First-principles data

According to Stillinger-Weber (force field), ordered ZnS0.5Se0.5 (I-42d, #122) (-0.5% biaxial strain in the (110) plane) has a volume of 21.4 Å³ per atom.
According to PET-OMAD-S (machine-learned potential), AgGaGeO4 (I-4, #82) has a volume of 14.6 Å³ per atom.
At the HSE06 hybrid DFT level, YV2Ga2 (I4/mmm) shows a volume of 17.4 Å³ per atom.
At the r2SCAN meta-GGA level, ordered BeS0.5Se0.5 (P-4m2, #115) (-1% biaxial strain in the (100) plane) shows a volume of 15.6 Å³ per atom.
At the HSE06 hybrid DFT level, SrNiSi (P4/nmm, #129) (+1% biaxial strain in the (001) plane) shows a volume of 23.8 Å³ per atom.
At the MACE-MPA-0 (machine-learned potential) level, HfZrGe2O8 (I-4m2) shows a volume of 12.0 Å³ per atom.
According to GGA-PBEsol, TaGe2 (P4/nmm, #129) has a volume of 16.6 Å³ per atom. When TaGe2 (P6222) is measured, the volume is 15.79 Å³/atom (diffraction).
According to vdW-DF2, HfSnSe4 (P2/m, #10) has a volume of 29.3 Å³ per atom.
At the HSEsol level, ordered W0.5Mo0.5Ru3 (P-6m2, #187) shows a volume of 13.5 Å³ per atom.
According to vdW-DF-cx, Ga3N2P (I-4m2, #119) has a volume of 14.0 Å³ per atom.
At the optB86b-vdW level, Zn6Ag2B (Fm-3m, #225) shows a volume of 14.7 Å³ per atom.
At the vdW-DF3-opt1 level, As4Se3 (R-3m, #166) (at 3 GPa) shows a volume of 21.2 Å³ per atom.
According to SevenNet-l3i5+D3(BJ) (machine-learned potential), BS (Fmm2, #42) has a volume of 13.6 Å³ per atom.
At the PET-OMAD-S (machine-learned potential) level, SrMgSi (Pnma, #62) shows a volume of 24.7 Å³ per atom.
At the HSE06 hybrid DFT level, MgZn5S3Se3 (P3m1, #156) shows a volume of 22.0 Å³ per atom.
At the GGA-PBEsol level, NbGaPd2 (F222) shows a volume of 15.1 Å³ per atom.